Calculated properties

- intermetallic AgCu4NiSn2 [Amm2], -0.5% (100) biaxial strain: PBEsol unit-cell parameter a 4.376 Å, unit cell dimension b 5.489 Å, cell length c 9.501 Å, theoretical density 9.579 g/cc, average nearest-neighbor distance 2.629 Å, minimum first-shell distance around Ni 2.644 Å
- PtOTe [P3m1]: rev-vdW-DF2 unit-cell parameter a 3.663 Å, cell length c 4.265 Å, theoretical density 11.35 g/cc, average nearest-neighbor distance 2.427 Å
- 1T-SnSe2 [P-3m1], -0.5% biaxial strain in the (0001) plane: PBE+D3(BJ) unit-cell parameter a 3.822 Å, cell length c 6.042 Å, theoretical density 6.009 g/cc, average nearest-neighbor distance 2.726 Å, minimum first-shell distance around Sn 2.726 Å, first-shell Sn bond distance (max.) 2.726 Å; vs measured: unstrained SnSe2 (P-3m1): a = 3.811, c = 6.137 Å (powder X-ray diffraction); unstrained SnSe2 (trigonal, P-3m1): density = 6.01 g/cm³
- silica [I4/mmm], +0.5% (001) biaxial strain: r2SCAN unit-cell parameter a 8.986 Å, cell length c 5.209 Å, theoretical density 1.897 g/cc, average nearest-neighbor distance 1.605 Å, minimum first-shell distance around O 1.602 Å, first-shell O bond distance (max.) 1.611 Å; vs measured: unstrained SiO2 (amorphous, fused quartz fiber): density = 2.2 g/cm³
- strontium hafnium tin oxide (Sr2HfSnO6) [I4/m]: PBEsol unit-cell parameter a 5.698 Å, cell length c 8.221 Å, theoretical density 7.073 g/cc, average nearest-neighbor distance 2.164 Å, minimum first-shell distance around O 2.052 Å, first-shell O bond distance (max.) 2.060 Å
- Nb2PdS3Se3 [Cm]: PBE+D3(BJ) unit-cell parameter a 11.99 Å, unit cell dimension b 3.279 Å, cell length c 10.07 Å, theoretical density 5.819 g/cc, average nearest-neighbor distance 2.459 Å, angle β between the conventional lattice vectors a and c 115.6 deg
- BeHgZn2Te4 [Pmm2], Pmm2 order with 29% unlike pairs: PBEsol unit-cell parameter a 4.263 Å, unit cell dimension b 4.267 Å, cell length c 12.28 Å, theoretical density 6.326 g/cc, average nearest-neighbor distance 2.591 Å
- Ge2SiN4 [P2_1/m], uniaxial strain ε = -2% along [100]: PBEsol unit-cell parameter a 7.755 Å, unit cell dimension b 3.044 Å, cell length c 7.959 Å, theoretical density 4.625 g/cc, average nearest-neighbor distance 1.782 Å, minimum first-shell distance around Si 1.732 Å